formula, symmetry, case, functional, remark, V/N [Å³ per atom], experiment
HfGe3O8, C2/m, -, CHGNet 0.3.0 (machine-learned potential), -, 10.5, -
TiN, -, 9 GPa, PBE, -, 9.3, TiN (Fm-3m) at ambient pressure: volume = 9.49 Å³/atom (diffraction)
AuCu3OS, R3m, -, PBE+U+D3(BJ), doubtful: it relaxed to a cell whose proportions differ from the given one's by over 8%, 17.2, -
Ni2LaSi, R-3m, -, PBE, -, 17.8, "volume = 17.63 Å³/atom (293 K, diffraction)"
ScSi2TaO8, I-4m2, "ε_[001] = +1%, uniaxial", MACE-MPA-0+D3(BJ) (machine-learned potential), -, 10.6, -
AlGaSeS, P3m1, biaxially strained by +2.4% in the (0001) plane, PBE+D3(BJ), -, 23.7, -
MgY2O4, I4/mmm, -, PBEsol, -, 11.8, -
TiAlSnLaO6, F-43m, -, PET-OMAD-S (machine-learned potential), -, 11.3, -
SnHfPb2O6, P4/mmm, -, PBEsol, -, 13.7, -
ordered Sn0.75Si0.25, P3m1, -, PET-OMat-S (machine-learned potential), -, 32.3, -
Pt2Mo-type VNi2, Immm, -2% uniaxial strain along [100], PET-OMAD-S (machine-learned potential), -, 10.9, unstrained VNi2 (Immm): volume = 11.57 Å³/atom (diffraction)
Mg3Al3InSc2O12, Cm, biaxially strained by +0.5% in the (001) plane, PBEsol, -, 11.0, -